Computed values

Task: estimate the HSE result for olivine-type magnesium thioaluminate.
Answer: calculated direct gap Eg^dir 4.07 eV
When it is measured, the band gap is 4.33 eV (single crystal, 13 K, optical absorption).

Task: estimate the r2SCAN+U result for monoclinic Y2MnFeO6 (space group P21/c, No. 14) (temperature: 300).
Answer: four-phonon contribution to the total scattering rate of heat-carrying phonons at room temperature (BTE, r2SCAN+U) 5.5 % and phonon mean free path at 50% cumulative lattice thermal conductivity at room temperature (BTE, r2SCAN+U) 37.1 nm

Task: estimate the r²SCAN result for orthorhombic Y2Si (space group Cmcm, No. 63).
Answer: cell volume per atom 26.1 A^3/atom

Task: estimate the HSE result for K2Cd3GeP4 (space group Cm).
Answer: cell volume per atom 25.4 A^3/atom

Task: estimate the r²SCAN result for tetragonal Na8BeAl4Si7O24Cl2 (space group P-4, No. 81).
Answer: B0 61 GPa

Q: What does HSE give for orthorhombic Cd2ZnSe2S (space group Cmc21, No. 36)?
A: The enthalpy of formation is -0.81 eV atom⁻¹.

Task: estimate the G₀W₀@r2SCAN, with spin-orbit coupling where it matters, at 300 K result for AgZnInSe3 (space group Cm).
Answer: hole DOS effective mass (G0W0) 1.75 m_0

Q: What does r²SCAN give for orthorhombic CoNi2(110) surface (space group Immm, No. 71)?
A: The surface energy is 2.27 J/m2.

Task: estimate the r²SCAN result for monoclinic Ag8Sn3 (space group C2/m, No. 12).
Answer: calculated E_gap 0.00 eV

Q: What does r2SCAN+rVV10 give for orthorhombic Zr3AlO (space group Cmcm, No. 63)?
A: The cell volume per atom is 17.1 A^3/atom.

Q: What does HSE give for cubic MgZn3S4 (space group P-43m, No. 215)?
A: The calculated direct gap Eg^dir is 3.58 eV.
In experiments on Zn0.75Mg0.25S (alloy, P63mc), the band gap is 3.95 eV (film, 300 K, optical transmission).

Q: What does Boltzmann transport at a constant relaxation time (r2SCAN's bands fitted to HSE06's, with spin-orbit coupling) give for ZnSe (space group P6222)?
A: The n-type power factor anisotropy at 600 K (best-axis peak over worst-axis value at the same doping) is 1.0, the thermoelectric power factor (PF) anisotropy ratio, best/worst axis, with hole doping optimised for the best axis (T = 600 K) is 3.8 and the p-type Fermi surface complexity factor Nv*K* (10²¹ cm⁻³, 600 K) is 1.6.

Task: estimate the the Boltzmann equation for a metal (on r2SCAN's electron-phonon coupling, with PBEsol's spin-orbit correction) result for rhombohedral Sn5Te6 (space group R-3m, No. 166).
Answer: electron mean free path λ at room temperature (r2SCAN, with any SOC correction) 3.7 nm, phonon-limited electrical resistivity at room temperature (r2SCAN, including any spin-orbit correction) 112.74 micro-ohm cm, electrical resistivity of a square nanowire 8 nm wide at room temperature (r2SCAN, with any SOC correction) 134.7 micro-ohm cm, Drude relaxation time at room temperature 7.36 fs, resistivity along the most resistive direction divided by that along the least resistive (r²SCAN, any spin-orbit correction included) 1.59 and phonon-limited resistivity at room temperature along the most conductive direction (r2SCAN, with any spin-orbit correction) 98.80 micro-ohm cm

Task: estimate the HSE result for cubic InGa3N4 (space group P-43m, No. 215).
Answer: calculated direct gap Eg^dir 2.16 eV, calculated band gap in the presence of spin-orbit coupling 2.15 eV, mass density 6.40 g cm⁻³ and decomposition energy (negative if stable) 74 meV per atom
Experimentally, In0.25Ga0.75N (alloy, wurtzite, P63mc) has a band gap of 2.71 eV (film, spectroscopic ellipsometry). Experimentally, InGa3N4 (alloy, P63mc) has a band gap of 2.55 eV (film, 105 nm, 295 K, optical transmission).

Q: What does r2SCAN with the gap of HSE06, with independent particles give for tetragonal Al2GeS (space group I-42d, No. 122)?
A: The 193 nm k value of the film is 2.29 and the real part of the film's complex refractive index at 193 nm is 1.63.

Q: What does r²SCAN give for matlockite-type neodymium oxide chloride?
A: The cell volume per atom is 18.6 A^3/atom.
As measured, it has a volume of 18.25 Å³/atom (diffraction).

Q: What does HSE06, on the structure from r2SCAN+rVV10 give for wurtzite ZnTe (space group P63mc)?
A: The high-frequency dielectric constant (HSE06) is 7.20.
When ZnTe (F-43m) is measured, the electronic permittivity is 7.28.

Q: What does r²SCAN give for tetragonal Er2O2Te (space group I4/mmm, No. 139)?
A: The B0 is 92 GPa.

Task: estimate the r²SCAN result for trigonal Y3Ti2N4 (space group P-3m1, No. 164).
Answer: hyperbolic window width ΔE 0.00 eV, chroma √(a*² + b*²) 28, CIE 1976 lightness (L*) 74, color coordinate a* 8, CIELAB b* 27 and smallest eigenvalue of the plasma frequency tensor 1.85 eV

Q: What does r²SCAN give for monoclinic Hf3SnO8 (space group P2, No. 3)?
A: The shear modulus is 82 GPa and the elastic modulus (E) is 216 GPa.

Q: What does r²SCAN give for tetragonal LaZrIr (space group P4/nmm, No. 129)?
A: The B0 is 98 GPa.

Task: estimate the phonons alone in PBEsol, at 300 K result for hexagonal InZr3N2 (space group P63/mmc, No. 194).
Answer: electronic mean free path ℓ at room temperature 3.2 nm

Task: estimate the r²SCAN result for Sr8Bi10O27 (space group R-3).
Answer: mass density 7.49 g cm⁻³, decomposition energy (negative if stable) 120 meV per atom and cohesive energy 4.33 eV atom⁻¹

Task: estimate the GGA-PBEsol result for NaCl-type scandium monoarsenide.
Answer: calculated E_gap 0.00 eV
In experiments on it, the band gap is 0 eV (metallic, no gap).

Task: estimate the AMSET without the carriers' screening of phonons (r2SCAN's bands fitted to HSE06's, with spin-orbit coupling) result for stannite-type CZGeS.
Answer: electron mobility at 600 K (AMSET) 127 cm²/Vs, AMSET-calculated power factor (PF) at 600 K, maximised over electron concentration 10.3 μW/(cm K²), n-type Seebeck coefficient S (10¹⁹ cm⁻³, 600 K, AMSET) -236 μV K⁻¹, maximum figure of merit zT under electron doping at 600 K using an assumed lattice thermal conductivity 0.39, second-best-axis μn at 600 K computed with AMSET 126 cm²/Vs and polar optical phonon scattering rate of electrons in the pure crystal at 600 K 45.7 per ps

Task: estimate the r²SCAN result for orthorhombic CdAlSbTe (space group Pca21, No. 29) (temperature: 300).
Answer: lattice contribution to the c-axis thermal conductivity at room temperature from Boltzmann transport theory at the r2SCAN level 5.07 W/mK

Task: estimate the optB86b-vdW result for Ir3Se8 (space group R-3).
Answer: cell volume per atom 19.7 A^3/atom

Task: estimate the r2SCANh result for monoclinic Cd2Sn2As3P (space group C2, No. 5).
Answer: calculated direct gap Eg^dir 0.59 eV, calculated band gap in the presence of spin-orbit coupling 0.54 eV, mass density 5.44 g cm⁻³ and decomposition energy (negative if stable) 2 meV per atom

Q: What does r2SCANh, of the electrons alone, at long wavelengths give for triclinic Bi14WO24 (space group P1, No. 1)?
A: The birefringence magnitude is 0.017 and the refractive index is 2.194.

Task: estimate the r2SCAN with independent particles and HSE06's gap, at 589 nm result for orthorhombic Rb2HfO3 (space group Cmcm, No. 63) (gap: HSE06, wavelength: 589, thickness: 500).
Answer: refractive index at 589 nm (for photon energies below the direct gap) 1.772 and birefringence Δn at 589 nm for a photon energy below the direct gap 0.046

Task: estimate the Boltzmann equation in r2SCAN result for trigonal InAlN2 (space group P3m1, No. 156).
Answer: r2SCAN BTE coherent share of κ_lat at room temperature 0.00 %, maximum-to-minimum directional phonon thermal conductivity ratio at room temperature from the r²SCAN functional 1.46, κ_lat along the lowest-conductivity axis (T = 300 K, r²SCAN) 67.95 W/mK, mode-averaged phonon linewidth normalized by frequency at room temperature with the r2SCAN meta-GGA 0.4 % and r2SCAN BTE lattice thermal conductivity at room temperature, averaged over x, y and z 88.60 W/mK

Q: What does r²SCAN give for monoclinic gadolinium tungstate?
A: The B0 is 76 GPa.